Computed values

When Zr6N6TeS2 [P-31m] is calculated with DFT (LDA) (remark: doubtful: it includes the strain energy of another functional's geometry), the energy of mixing from Zr2N2Te and Zr2N2S in the P-3m1 structure is 44.66 meV/atom.
When a neutral Zn-on-Cu antisite defect (ZnCu) in Cu2ZnO4 [C2/c] (28-atom simulation cell) is calculated with hybrid DFT (HSE06), the computed widest gap near the Fermi level is 1.246 eV, the computed gap between filled and empty levels is 1.246 eV, the net spin moment of the cell is 1 μB and the largest spin moment on one atom is 0.200 μB.
When La2AsSe [C2/c] is calculated with PET-OMAD-S (machine-learned potential), the formation energy is -1.7 eV/atom.
We ran DFT (PBEsol) on BaNiSi [Cmce] and found that its lowest optical phonon at the zone centre (negative if imaginary) is 36.86 cm⁻¹.
We ran r2SCAN+SOC on a (100)-oriented SrCa2Zn2 surface [Cmmm] (film thickness 6.6 Å) (remark: doubtful) and found that its density of states within about 0.2 eV of the Fermi level is 0.840 states/eV per atom.
We ran DFT (r2SCAN) on Ba3Ti2MnO9 [P-3m1] and found that its largest spin moment on one atom is 2.628 μB.
We ran DFT (LDA) on a neutral Ta-on-Zr antisite defect (TaZr) in a sheet of Zr2TaSe6 (36-atom simulation cell) and found that its work function is 5.3 eV.
We ran DFT (r2SCAN) on a two-dimensional crystal of Sn2NiF6 [P-3] (1L nanosheet) and found that its computed band gap is 3.1 eV.
When the (10-10) surface of CoSnF6 [R-3] (4.5 Å film) is calculated with WC, the largest spin moment on one atom is 2.689 μB.
When a (110)-oriented NbW surface [P4/nmm] (film thickness 11.2 Å) is calculated with r2SCAN+SOC, the surface energy is 3.6 J/m2.
We ran DFT (r2SCAN) on substitutional In on the Ga site (InGa) (6-fold site) in Ga2O3 [P63/mmc] (1/16 substitution) and found that its lattice constant a is 3.177 Å, its lattice constant c is 11.91 Å, its mean distance from the doped site to its 6 nearest neighbours is 2.186 Å and its change in volume per atom is 1.429 %.
We ran hybrid DFT (HSE06) on Ba5Bi2O2 [C2/m] and found that its formation energy is -1.8 eV/atom.
We ran HISS on UBi2O6 [P-3m1] and found that its computed smallest direct gap is 3.926 eV.
When substitutional Ag on the Ir site (Ag_Ir) in V6IrAl [Pm-3] (1/4 substitution) is calculated with DFT (r2SCAN), the substitution energy is 3.5 eV.
When a neutral Ba vacancy (next to 4 Cu and 8 Ge) in Ba2CuGe3 [Fmmm] (24-atom cell, from the pure elements) is calculated with DFT (r2SCAN), the formation energy is 3.3 eV.
We ran DFT (PBEsol) on In4NAs2Bi [Cm] and found that its density of states within about 0.4 eV of the Fermi level is 0.208 states/eV per atom.
We ran DFT (PBEsol) on a (101)-oriented Ti3Ru2Cu surface [P4/mmm] (film thickness 8.7 Å) and found that its surface energy is 2.8 J/m2.
We ran hybrid DFT (HSE06) on a (110)-oriented Hf3RuZn2 surface [P4/mmm] (film thickness 4.6 Å) and found that its density of states within about 0.2 eV of the Fermi level is 1.115 states/eV per atom.
We ran DFT (PBEsol) on substitutional Au on the Cu site (AuCu) (site 2 of 2) in Cu3Sn [I4/mmm] (1/24 substitution) and found that its density of states within about 0.4 eV of the Fermi level is 0.282 states/eV per atom.
We ran hybrid DFT (HSE06) on a (100)-oriented ordered Mg0.2Hg0.4Zn0.4Te surface [I-4m2] (film thickness 4.5 Å) and found that its electron affinity is 3.3 eV.
When SrMgPdSi2 [I-4m2] is calculated with mBEEF, the density of states within about 0.2 eV of the Fermi level is 0.293 states/eV per atom.
When AuCu2Zn [Pmmm] is calculated with DFT (PBEsol), the density of states within about 0.2 eV of the Fermi level is 0.278 states/eV per atom, the mean Fermi velocity is 9.902 10⁵ m/s, the shear modulus (Hill average) is 38.77 GPa, the Young's modulus (Hill average) is 107.3 GPa, the Poisson's ratio (Hill average) is 0.384 and the longitudinal speed of sound in a polycrystal is 4.112 km/s.
We ran optB88-vdW on monazite-type LaVO4 and found that its computed widest gap near the Fermi level is 3.675 eV and its computed gap between filled and empty levels is 3.675 eV. As measured, LaVO4 (P21/c) has a band gap of 3.5 eV (monoclinic monazite, powder).
When Zr2Nb3MoN6 [Amm2] is calculated with DFT (PBEsol), the density of states within about 0.4 eV of the Fermi level is 0.362 states/eV per atom and the highest zone-centre vibration of the computed cell is 651.8 cm⁻¹.